crystal, symmetry, case, measured, theory, remark, magnetic moment [Bohr magnetons per atom]
Fe3NiB2, Fmm2, -1% uniaxial strain along [001], -, LDA, -, 0.93
NiPt2Fe, P4/mmm, +1.5% shear strain between [100] and [001], -, LDA, -, 1.14
cubic PbVO3, Pm-3m, -, -, PBE, -, 0.13
LiPt2Fe, P4/mmm, on the lattice of FePt2Ni, -, PBEsol, -, 0.91
Sn3VS8, -, "2D sheet, +3% biaxial strain in its plane", -, PBEsol, "doubtful: the cells may be in different spin or electronic states, so their differences needn't come from the stated change", 0.00
VNiPb2O6, C2/m, -, -, PBE+U, -, 0.00
MnSbS2Br, C2/m, spins alternating (001) planes, -, r2SCAN, -, 0.00
Sn2Au2CuMn3, Amm2, "+2% uniaxial strain along [100], other dimensions held", -, PBE, -, 1.32
Mn4LaRbAs4, C2/m, +6.75% shear strain between [010] and [001], -, WC, -, 0.00
MnFe2Ni9, P-3m1, +1.5% biaxial strain in the (0001) plane, -, WC, -, 1.20
HfNiInF7, Cmcm, -, -, r2SCAN, -, 0.20
TiF3, Pm-3m, -, -, LDA, -, 0.25
CrAg2F6, P-3m1, -, -, r2SCAN, -, 0.22
PdCo2, P-3m1, -, -, LDA (VWN), -, 1.25
TiHfMn2O6, R3, -, -, PBE0, -, 0.00
CoSi (cobalt monosilicide), Pnma, -, -, AM05, -, 0.00
Cs2NaCoF6, Fm-3m, -, -, PBEsol, -, 0.40
CuPtCo, P3m1, "+4.5% biaxial strain in the (0001) plane, other dimensions held", -, PBEsol, -, 0.69
MnTiCa2O6, P4/mmm, -, -, AM05, not the ground state, 0.30
NiCrAs, P-62m, "-3.6% biaxial strain in the (0001) plane, other dimensions held", "unstrained NiCrAs (P-62m): saturation moment per atom 0.3713 μB (powder, 4.2 K, SQUID magnetometry)", PBE, -, 0.92
Fe2Ni, P-3m1, +2% biaxial strain in the (0001) plane, -, LDA, -, 1.95
Mg4Co2O7, Cmc21, -, -, PBE+U, -, 0.00
CoScCsF6, Imma, -, -, PBE+U, -, 0.00
TiHI, P63/mmc, -, -, LDA, -, 0.00